r²SCAN gives the (11-23) surface of BaNiP (P63/mmc) (no spin) an E_surf of 0.67 J m⁻².
r²SCAN predicts that K₃TaO₄ (Pmn2₁) has a ρ of 3.48 g/cc, a formation energy ΔEcp relative to the most competing phases of 23 meV per atom and a cohesive energy of the solid of 5.17 eV atom⁻¹.
r²SCAN gives AgIn₇Ge₇O₂₄(SO₄) (P1) an atomic volume of 13.0 A^3/atom.
r²SCAN gives Sm6WO12 (R-3) a formation enthalpy of -3.53 eV atom⁻¹. When Sm6WO12 (phase not stated) is measured, the formation enthalpy is -6508.6 kJ/mol.
r²SCAN+U predicts that GdAg₇Mn₇InF₄₈ (P1) has a formation enthalpy of -2.26 eV atom⁻¹.
r²SCAN+rVV10 predicts that MnIrBi₄ (P2₁2₁2) has a magnetic moment per atom of 0.56 μ_B/atom.
HSE06 predicts that Hf₂CN (R3̄m) has a ρ of 13.20 g/cc and a formation energy ΔEcp relative to the most competing phases of 10 meV per atom.
r²SCAN predicts that NaMgZnBeScSe5 (P1) has a formation enthalpy of -1.34 eV atom⁻¹.
r²SCAN gives the (101̄2) facet of VN (P6₃/mmc) an E_surf of 2.65 J m⁻².
HSE06 gives In₆Al₆SbAs₁₁ (P1) a calculated band-gap energy (incl. SOC) of 1.33 eV.
G0W0 from r²SCAN gives Tl₂HgCdInTa₃O₁₄ (C2/m) a calculated G₀W₀ quasiparticle band gap of 1.85 eV.
HSE06 gives BiCuSnO₂S (P4/nmm) a calculated band gap of 1.50 eV.
DD-r²SCANH with spin-orbit coupling predicts that LuCuSe₂ (P2/m) has a calculated band gap of 1.70 eV.
r²SCAN gives the (100) surface of Ba4P2S (I-42d) an adsorption energy of intact H₂ (r²SCAN) of -0.10 eV.
r²SCAN+rVV10 gives NaBa₂La₅Zn₁₆Al₈ (Pmmm) a ρ of 5.42 g/cc, a formation energy ΔEcp relative to the most competing phases of 52 meV per atom, a cohesive energy of the solid of 2.97 eV atom⁻¹ and a density of states at the Fermi level of 0.42 per eV per atom.
the study of adsorption in HSE06 (starting from r²SCAN's structures) predicts that the (110) facet of AgCuZnSiS₄ (I4̄) (slab: large) has an energy of adsorption of CO from the Heyd–Scuseria–Ernzerhof (HSE06) functional of -0.61 eV.
r²SCAN predicts that the (001) surface of Ba2Sc8Co3Ir5 (I4/mmm) has a WF of 2.35 eV.
r²SCAN gives the (110) facet of Ac₃BC₂N (P2/m) a WF of 1.82 eV.
r²SCAN+rVV10 gives CdInAsTe (Pmn2₁) an atomic volume of 31.1 A^3/atom.
HSE06 gives NaNdGa₄Se₈ (Fddd) (remark: 4f levels left out) a calculated band gap of 2.39 eV.
r²SCAN+rVV10 predicts that Sr₂CaO₃ (Fddd) has a ρ of 4.60 g/cc, a formation energy ΔEcp relative to the most competing phases of 26 meV per atom and a cohesive energy of the solid of 5.54 eV atom⁻¹.
r²SCAN+rVV10 gives GaAl₅Sb₆ (P31m) an atomic volume of 29.1 A^3/atom.
DD-RSH-CAM with spin-orbit coupling predicts that ordered Sc₀.₈In₀.₂N (I4/m) has a calculated band gap of 2.12 eV.
r²SCAN predicts that V₆CrIr (I4/mmm) has a ρ of 8.75 g/cc, a formation energy ΔEcp relative to the most competing phases of 29 meV per atom, a cohesive energy of the solid of 5.10 eV atom⁻¹ and a density of states at the Fermi level of 0.59 per eV per atom.
vdW-DF-cx gives TaSeCl (P31m) a magnetic moment per atom of 0.00 μ_B/atom.
r²SCAN gives Ra₄Nb₆O₁₃ (I4/mmm) a ρ of 8.17 g/cc, a formation energy ΔEcp relative to the most competing phases of 18 meV per atom, a cohesive energy of the solid of 6.34 eV atom⁻¹ and a density of states at the Fermi level of 0.14 per eV per atom.
RPBE gives the (0001) facet of CuCo₂RhTe₆ (P3̄1m) a DFT-RPBE CH₃ adsorption energy of 0.78 eV.
HSEsol gives Mg₁₁Hg₄GeTe₁₆ (P1) a calculated band-gap energy (incl. SOC) of 1.52 eV, a ρ of 5.01 g/cc and a formation energy ΔEcp relative to the most competing phases of 43 meV per atom.
HSE06 predicts that InGaO₃ (Pnma) has an electron complexity factor (HSE06) of 1, a minimum eigenvalue of the electron effective mass tensor at the HSE06 level of 0.25 mₑ, a largest principal electron effective mass (HSE06) of 0.27 mₑ, a minimum vertical separation between the two lowest conduction bands near the CBM (HSE06) of 1.69 eV, an assured electron complexity factor (HSE06) of 1 and an assured DOS mass md* for electrons from HSE06 of 0.26 mₑ.
r²SCAN+rVV10 gives VO(PO4) (P4/n) an atomic volume of 10.9 A^3/atom. As measured, VO(PO4) (Pnma) has a volume of 11.87 Å³/atom (diffraction).
the study of a defect (r²SCAN+rVV10, against HSE06's band edges) gives Li on Zn's site in Zn4Te3Se (P-43m) a dopant formation energy at mid-gap of 0.01 eV.
r²SCAN predicts that Co₅Si (P3̄m1) has a bulk modulus of 205 GPa.